First-principles data

DFT-r2SCAN run on SrB2O2S2 (space group C2/c, #15) finished: ΔH_f = -1.84 eV atom⁻¹
r²SCAN+rVV10 run on RbPrSe4 (space group P4/nbm, #125) finished: theoretical density = 5.12 g/cm^3, ΔE vs. competing phases = -10 meV/atom
DFT-r2SCAN run on Tc3NiPd2 (space group P21/m, #11) finished: volume per atom = 13.8 Å³ per atom
DFT-r2SCAN run on LiMg31O32 (space group Pm-3m, #221) finished: total magnetic moment per atom = 0.00 μB/atom
DFT-r2SCAN run on AuAl(001) surface (space group P21/c, #14) finished: work function Φ = 4.49 eV
DFT-r2SCAN run on Ca7Ta16TeO48(101) surface (space group I4/mmm, #139) finished: surface energy = 1.52 J/m²
DFT-PBEsol run on TlTaO3 (space group Pm-3m, #221) finished: total magnetic moment per atom = 0.00 μB/atom
DFT-r2SCAN run on Li18Cd11Sn9AsHS39(011) surface (space group P1, #1) (remark: perhaps lowered by a distortion) finished: surface energy = 0.38 J/m²
DFT-r2SCAN run on LiMgNiZn3(001) surface (space group C2, #5) (remark: on (001), next to Li, Ni and Zn) finished: r2SCAN dissociative adsorption energy of H2 (adjacent fragments) = -0.50 eV
DFT-r2SCAN run on Si2O(BO3)2(0001) surface (space group P321, #150) (remark: may be polar) finished: surface energy = 1.09 J/m²
r²SCAN+rVV10 run on NaCa4GaAs2Te3 (space group P21/c) finished: volume per atom = 27.9 Å³ per atom
r²SCAN+rVV10 run on arsenic(III) selenide (As2Se3) (space group C2/m, #12) finished: volume per atom = 24.2 Å³ per atom [expt.: volume 23.13 Å³/atom (diffraction)]